First-principles data

Cd2SSe (space group Pmn21) by HSE → calculated direct band gap 1.809 eV
Ag9In2Bi (space group P2/m) by MACE-MPA-0 (machine-learned potential) (remark: doubtful) → G_VRH 15.87 GPa, polycrystalline Young's modulus (Hill) 44.10 GPa, Poisson's ratio from the Hill-averaged bulk and shear moduli 0.390, vL (polycrystal) 2.989 km s⁻¹, transverse wave speed cT in a polycrystalline solid 1.271 km s⁻¹, Debye temperature (elastic) 157.9 K
Cu2CdSiTe4 (space group I-42m) by PET-OMat-S (machine-learned potential) → volume per atom 28.7 Å³/atom
α-Si3N4 (space group P31c) by HSE → calculated band-gap energy 6.10 eV [measured: optical gap = 5.6 eV (powder, diffuse reflectance edge)]
NaAs (space group P2_12_12_1), at 3 GPa by TPSS → conduction-band effective mass 0.29 mₑ
Ca2CuCo2O5 (space group C2) by PBE+U → enthalpy of formation -1.98 eV per atom
K2VNbO6 (space group Fm-3m) by r²SCAN → calculated direct band gap 0.845 eV
SiGe (space group Imm2) by GGA-PBE → volume per atom 22.1 Å³/atom
In2Ga (space group P-62m) by SevenNet-l3i5 (machine-learned potential) → volume per atom 25.0 Å³/atom
GaAlO3 (space group R3c), +0.75% equibiaxial strain in (0001) by GGA-PBEsol → strain along the (0001) plane normal -0.466 %
Ca2MgNiO6 (space group P4/mmm) by GGA-PBEsol (remark: doubtful) → largest on-site spin moment 0.489 Bohr magnetons
hcp Co, +2% axial strain in the [0001] direction by EAM (force field) → volume per atom 11.3 Å³/atom [measured: unstrained Co (P63/mmc): volume = 11.07 Å³/atom (diffraction)]
Y2CoAg (space group P4/mmm), keeping the Ca2CoAg lattice by GGA-PBEsol → avg. NN distance rNN 2.977 Å, average nearest-neighbor distance at the 13-coordinate Y site 3.174 Å
Ag2PdO2 (space group Immm), at 2 GPa by r²SCAN (remark: without LO-TO splitting) → highest phonon wavenumber at q = 0 (without LO–TO splitting) 478 cm-1
Fe5Ni (space group Cmmm), +1.5% biaxial strain in the (001) plane by GGA-PBE → unit-cell parameter a 4.103 Å, cell parameter along the b axis 8.775 Å, lattice parameter c 3.999 Å, density 7.794 g/cc, avg. NN distance rNN 2.475 Å, shortest Ni–neighbor distance in the first coordination shell 2.481 Å
MgZnAsF (space group P-6m2) by PBE+D3 → enthalpy of formation -1.26 eV per atom
SnGe6Si (space group R3m), +2% biaxial strain in the (11-20) plane by GFN1-xTB (tight binding) → mean density of states in a window of roughly ±0.2 eV centred on EF 0.062 states/eV per atom, strain-induced change in total energy 7.220 meV atom⁻¹, half-trace of the in-plane stress tensor (compression negative) 2.249 GPa
SnGeSSe (space group Pm) by GGA-PBEsol → conduction-band effective mass 0.32 mₑ
Mg5Zn2O7 (space group I4/mmm), +2.4% axial strain in the [001] direction by GGA-PBE → conduction-band effective mass 0.29 mₑ
InAlSb2 (space group R3m), +0.75% equibiaxial strain in (0001) by GGA-PBEsol → unit-cell parameter a 4.518 Å, lattice parameter c 21.87 Å, density 4.965 g/cc, avg. NN distance rNN 2.713 Å, shortest In–neighbor distance in the first coordination shell 2.794 Å, longest In bond length in the first coordination shell 2.823 Å
RuIrCo2 (space group P4/mmm), keeping the TaIrCo2 lattice by GGA-PBEsol → c-axis unscreened plasma energy 6.914 eV, direction-averaged ρλ 4.850 10⁻¹⁶ Ω m², product of resistivity and electron mean free path in the ab plane 4.857 10⁻¹⁶ Ω m², out-of-plane (c-axis) ρλ product 4.836 10⁻¹⁶ Ω m²
Ga2AlP2As (space group P3m1) by HSE06@PBE → calculated band-gap energy 1.93 eV
CHfSiO6 (space group P1), +2% equibiaxial strain in (100) by GGA-PBEsol (remark: doubtful) → conduction-band effective mass 1.93 mₑ
face-centered cubic Ni, at 3 GPa by SevenNet-0 (machine-learned potential) → volume per atom 10.6 Å³/atom [measured: Ni (Fm-3m) at ambient pressure: volume = 10.94 Å³/atom (diffraction)]